First-principles data

The (101̄0) surface of Ti₂NbCN₂ in P3̄m1, #164 (10.6 Å film) was studied in GGA-PBEsol, where its calculated bandgap energy equals 0.00 eV.
Within GGA-PBE, high quartz (SiO₂) is found to have a calculated bandgap energy of 5.46 eV. In the lab, SiO2 (phase not stated) shows a band gap of 9.0 eV (300 K).
The (100) surface of Pb₃S₂Se in C2/m, #12 (6.4 Å film) was studied in HSE, where its calculated bandgap energy equals 0.55 eV.
Within MS2, a 2D sheet of 2H-WSSe in P6₃mc, #186 (4 layers) is found to have a calculated bandgap energy of 0.00 eV. Experimentally, WSSe (P3m1) has an optical gap of 1.89 eV (film, 1 layer, 4 K, reflectance contrast and photoluminescence).
Within r²SCAN+rVV10, SnPbSi3Ge5 in P1 is found to have a calculated bandgap energy of 0.46 eV.
Within PBE0@PBE, CsBSe₃ in P2₁/c, #14 is found to have a calculated bandgap energy of 3.32 eV.
The (112̄0) surface of ordered Si₀.₅Ge₀.₂₅Sn₀.₂₅ in P3m1, #156 (4.1 Å film, hydrogen-capped) was studied in r²SCAN, where its calculated bandgap energy equals 2.77 eV.
Within HSE, ordered Sc₀.₇₅Al₀.₂₅N in C2/m, #12 is found to have a calculated bandgap energy of 1.38 eV.
A 2D sheet of SbBr₃ in C2/m, #12 (2 layers) was studied in HSE06@PBE, where its calculated bandgap energy equals 3.08 eV.
The (100) surface of Mn₂InB₂ in Cmmm, #65 (8.6 Å film) was studied in GGA-PBEsol (remark: doubtful), where its calculated bandgap energy equals 0.00 eV.
ordered In₀.₂Ga₀.₄Al₀.₄P in Pm, #6 was studied in GGA-PBEsol, where its calculated bandgap energy equals 1.25 eV.
PtNiGe₂ in P4mm, #99 was studied in GGA-PBE, where its calculated bandgap energy equals 0.00 eV.
Within HSE, a 2D sheet of ordered SnSe₀.₅S₁.₅ is found to have a calculated bandgap energy of 1.97 eV.
The (11-20) surface of SrPtAs in P63/mmc (4.2 Å film) was studied in DFT-LDA, where its calculated bandgap energy equals 0.00 eV. Measurements on bulk SrPtAs (P63/mmc) find a band gap of 0 eV (a metal, no gap).
Within GGA-PBEsol, the (010) surface of SrGa2Al2 in C2/m (6.6 Å film) is found to have a calculated bandgap energy of 0.00 eV.
Hf₈C₅ in R3̄m, #166 was studied in GGA-PBEsol, where its calculated bandgap energy equals 0.00 eV.
Within PBE0@PBE, a sheet of BiSbO2Br2 is found to have a calculated bandgap energy of 3.35 eV.
ReWMo₂O₁₂ in I4mm, #107 was studied in GGA-PBEsol, where its calculated bandgap energy equals 0.00 eV.
A sheet of MgIn2Se4 in R-3m (1 layer) was studied in PBE+D3(BJ), where its calculated bandgap energy equals 0.83 eV.
Within rVV10, the (100) surface of GeSc2Se2Te2 in Imm2 (5.7 Å film) is found to have a calculated bandgap energy of 0.70 eV.
The (001) surface of monoclinic Cr₃Te₄ (12.3 Å film) was studied in GGA-PBE, where its calculated bandgap energy equals 0.00 eV.
Within GGA-PBE, the (10-11) surface of SiSn in R-3m (7.1 Å film, hydrogen-capped) is found to have a calculated bandgap energy of 0.21 eV.
Within HSE06@PBE, the (101̄0) surface of wurtzite ZnSe (13.8 Å film) is found to have a calculated bandgap energy of 2.65 eV. In experiments on bulk ZnSe (wurtzite, P63mc), the band gap is 2.8 eV (0 K, direct).
Within GGA-PBE, rock-salt InSb in Fm3̄m, #225 is found to have a calculated bandgap energy of 0.00 eV. In experiments on InSb (zincblende, F-43m), the band gap is 0.18 eV (298 K).
NbCu in P6₃/mmc, #194 was studied in RPBE, where its calculated bandgap energy equals 0.00 eV.
Li12Cl9I2Br in C2/m was studied in HSE03, where its calculated bandgap energy equals 4.74 eV.
Within GGA-PBE, the (001) surface of B1 MgO (12.5 Å film) is found to have a calculated bandgap energy of 3.75 eV. As measured, bulk MgO (rock-salt, Fm-3m) has a band gap of 7.8 eV (approximate).
The (111) surface of Ag in Fm3̄m, #225 (14.0 Å film) was studied in SCC-DFTB (tight binding), where its calculated bandgap energy equals 0.00 eV. When bulk Ag (Fm-3m) is measured, the band gap is 0 eV (a metal, no gap).
Within r²SCAN, NiO₈ICl in R3, #146 is found to have a calculated bandgap energy of 2.09 eV.
Within GGA-PBE, the (110) surface of CsRbSnBr₆ in F4̄3m, #216 (11.8 Å film) is found to have a calculated bandgap energy of 1.52 eV.
Within DFT-LDA, a sheet of MgZnI4 in P2/m (1 layer) is found to have a calculated bandgap energy of 1.95 eV.
The (010) surface of ordered Hf₀.₅Zr₀.₅O₂ in Pmmn, #59 (3.6 Å film) was studied in PBE0@PBE, where its calculated bandgap energy equals 6.23 eV.